[r2SCAN+rVV10] Ac4PbBi3 in Pm-3m: formation energy = -1.11 eV/atom
[r2SCAN+rVV10] In2Mg2Pd in P4/mmm: formation energy = -0.35 eV/atom
[GGA-PBEsol] BaCuP2Zn in I-4m2: formation energy = -0.62 eV/atom
[r²SCAN] Ir4K3Sb4 in I-43m: formation energy = -0.32 eV/atom
[r²SCAN] B2Si2Y in I4/mmm: formation energy = 0.04 eV/atom
[LDA] Y2CdH2 in I4/mmm: formation energy = -0.72 eV/atom
[r²SCAN] C14 zirconium dialuminide in P63/mmc: formation energy = -0.61 eV/atom [measured: formation enthalpy = -147 kJ/mol (give or take 0.024, at 298 K, from a review of thermodynamic studies)]
[r²SCAN] FLaO5Ti2 in Cm: formation energy = -3.60 eV/atom
[GGA-PBEsol] rock-salt zirconium(III) nitride: formation energy = -1.93 eV/atom [measured: formation enthalpy = -87 kcal/mol (298 K)]
[HSE] barium diazide (Ba(N3)2) in R-3m: formation energy = -0.05 eV/atom [measured: Ba(N3)2 (P21/m): formation enthalpy = -22 kJ/mol]
[r2SCAN+rVV10] LaAl2Ge2 in P-3m1: formation energy = -0.55 eV/atom
[r²SCAN] NaZn2Ga2 in I4/mmm: formation energy = -0.09 eV/atom
[HSE] rubidium bisulfide (RbHS) in P21/m: formation energy = -0.84 eV/atom [measured: RbHS (R-3m): formation enthalpy = -268.2 kJ/mol, or -0.9266 eV/atom (298 K)]
[r2SCAN+rVV10] FInSe in C2/m: formation energy = -1.60 eV/atom
[r2SCANh] CdHgK2Sb2 in P-4m2: formation energy = -0.47 eV/atom
[GGA-PBEsol] As2CaFeLi in P21/c: formation energy = -0.64 eV/atom
[r²SCAN] KLaO6Ti2 in R3: formation energy = -3.31 eV/atom
[r²SCAN] F6Rb3Y in R-3: formation energy = -3.55 eV/atom
[r2SCAN+rVV10] I2Te2Zr in C2/m: formation energy = -0.85 eV/atom
[r2SCAN+D4] CuHS in P2/c: formation energy = -0.12 eV/atom
[r²SCAN] Cr3Mn2Si9Zn in C2: formation energy = -0.18 eV/atom
[r²SCAN] C3Li2N6Zr in R-3c: formation energy = -0.69 eV/atom
[LDA] Ca3Pt in Cmcm: formation energy = -0.63 eV/atom
[r2SCAN+D4] MoSe4Te2W2 in Amm2: formation energy = -0.46 eV/atom
[optB86b-vdW] tetragonal double perovskite AgAuCl6Cs2: formation energy = -1.29 eV/atom
[r²SCAN] LaRh in Cmcm: formation energy = -0.77 eV/atom [measured: formation enthalpy = -113 kJ/mol (298 K, high temperature calorimetry)]
[GGA-PBE] TlCuSe in P4/nmm: formation energy = -0.23 eV/atom [measured: formation enthalpy = -81.37 kJ/mol (298 K, EMF of cells with a Cu+ solid electrolyte)]
[r²SCAN] LaYSi2 in Cmcm: formation energy = -0.84 eV/atom
[r²SCAN] NaH in Fm-3m: formation energy = -0.28 eV/atom [measured: formation enthalpy = -56.6 kJ/mol (NaCl type, 298 K)]
[r2SCAN+rVV10] Cl4HgSc in P-1: formation energy = -1.90 eV/atom
[r2SCAN+D4] AsIO4 in C2/c: formation energy = -0.78 eV/atom
[HSE] CuCd2GaTe4 in I-42m: formation energy = -0.49 eV/atom